Within DFT (PBE), YSi2NbO8 (I-4) (-0.75% biaxial strain in the (100) plane) is found to have a hole mass (harmonic mean over directions) of 1.429 m_e.
Within DFT (PBE), O8TiV2W (Pm) is found to have a formation energy of -2.4 eV/atom.
As measured, Fe (Fm-3m) has an ordered moment of 0.7 μB (fcc, for Fe, metastable fcc phase). As measured, Fe (Im-3m) has a transverse speed of sound of 3.22 km/s (soft iron) and a Debye temperature of 453 K (calorimetric, fitted to heat capacity curve). Within DFT (PBE), gamma-Fe is found to have a largest spin moment on one atom of 1.079 μB, a transverse speed of sound in a polycrystal of 4.019 km/s and an elastic Debye temperature of 601.5 K.
Ba3TiO5 (I4/mcm) (-0.5% biaxial strain in the (110) plane) was studied in vdW-DF2 (remark: doubtful), where its hole mass (harmonic mean over directions) equals 1.406 m_e.
When unstrained MnSi (cubic B20, P213) is measured, the saturation moment per atom is 0.2 μB (single crystal, SQUID magnetometry). Within vdW-DF-cx, FeSi-type MnSi (-0.5% biaxial strain in the (001) plane) is found to have a net magnetic moment of 0.5 μB/atom.
Within PBE+U, Ca5Cr5O14 (P-3m1) is found to have a lattice constant a of 5.571 Å and a lattice constant c of 11.31 Å.
Within hybrid DFT (HSE06), a sheet of InSe is found to have an ionization energy of 6.5 eV.
Within DFT (LDA), CuSn3O4 (P4mm) (+1% biaxial strain in the (001) plane, other dimensions held) is found to have a density of states within about 0.2 eV of the Fermi level of 0.230 states/eV per atom.
Within DFT (PBEsol), ordered Ta0.5Nb0.5Si2 (P2) (+2.25% shear strain between [001] and [100]) is found to have a density of states within about 0.4 eV of the Fermi level of 0.307 states/eV per atom, an energy relative to the unstrained cell of 3.286 meV/atom and a shear stress of 3.237 GPa.
Al2In5N7 (C2) (+1.6% biaxial strain in the (001) plane) was studied in PET-OMat-S (machine-learned potential), where its energy relative to the unstrained cell equals 4.937 meV/atom and its mean in-plane stress, positive in tension equals 3.385 GPa.
O6Pb2SnTi (I4/m) (+0.5% biaxial strain in the (110) plane) was studied in SevenNet-0 (machine-learned potential), where its energy relative to the unstrained cell equals 0.594 meV/atom and its mean in-plane stress, positive in tension equals 1.433 GPa.
In the lab, ClLi (Fm-3m) shows a volume of 17.00 Å³/atom (diffraction). rock salt ClLi was studied in PBE+D4, where its volume equals 16 Å³/atom.
Y2ScInN4 (Cm) (-2% biaxial strain in the (001) plane) was studied in PBE0+D3(BJ)-ATM, where its calculated smallest direct gap equals 3.150 eV.
C6HfNbTa4 (P3m1) was studied in DFT (PBEsol), where its lattice constant a equals 3.160 Å, its lattice constant c equals 15.48 Å, its density equals 13.24 g/cm³ and its mean distance to the nearest neighbour equals 2.226 Å.
Within PW91, ordered Ta0.8Nb0.2C (I4/mmm) (+3.6% shear strain between [001] and [110]) is found to have a density of states within about 0.2 eV of the Fermi level of 0.324 states/eV per atom.
Within DFT (PBE), GeZr3O8 (P-4m2) is found to have a density of 5.789 g/cm³, a mean distance to the nearest neighbour of 2.020 Å, a lattice constant a of 3.555 Å, a lattice constant c of 10.76 Å and a mean distance from the Ge site to its 4 nearest neighbours of 1.980 Å.
CdFPPb (P-6m2) was studied in LAK, where its calculated band gap equals 0.0 eV.
As measured, TaIr3 (Pm-3m) has a volume of 14.67 Å³/atom (diffraction). L12 TaIr3 (Pm-3m) was studied in DFT (r2SCAN), where its volume equals 15 Å³/atom.
Within SevenNet-l3i5+D3(BJ) (machine-learned potential), 2H-AgAlO2 (+4.5% biaxial strain in the (0001) plane, other dimensions held) is found to have an energy relative to the unstrained cell of 47.97 meV/atom and a mean in-plane stress, positive in tension of 13.81 GPa.
Within DFT (PBE), a two-dimensional crystal of C5Si3 (+1.6% biaxial strain in its plane) (remark: doubtful) is found to have an ionization energy of 4.9 eV.
CsAlSiO4 (Pna21) was studied in DFT (PBEsol), where its calculated smallest direct gap equals 4.639 eV.
Within hybrid DFT (HSE06), LaYAl2O6 (R32) is found to have a calculated band gap of 6.2 eV.
Within DFT (r2SCAN), Sn4GeSi7 (Cm) (+2% uniaxial strain along [010]) is found to have a longest distance from Si to its first shell of neighbours of 2.622 Å and a mean transverse strain of -0.442 %.
C2Ge2PbSi3 (Cmm2) was studied in PET-MAD-S 1.6 (machine-learned potential), where its volume equals 17 Å³/atom.